Computed values

At the DFT-HSE06 level, LiBa2CuO4 in P4/mmm shows a calculated band-gap energy of 1.8 eV. According to GW (G₀W₀@PBEsol), Ba2BiTaO6 in R-3 (at 2 GPa) has a calculated band-gap energy of 3.5 eV. Experimentally, Ba2BiTaO6 (R-3) has a band gap of 3.2 eV (film, 40 nm, optical absorption). According to MS-B86bl, Pt3Ni in P4/mmm (+1.6% uniaxial strain along [001], other dimensions held) has a calculated band-gap energy of 0.0 eV. At the HSE06+D3(BJ) level, C6H8Al2O4 in P-1 (at 3 GPa) shows a calculated band-gap energy of 3.6 eV.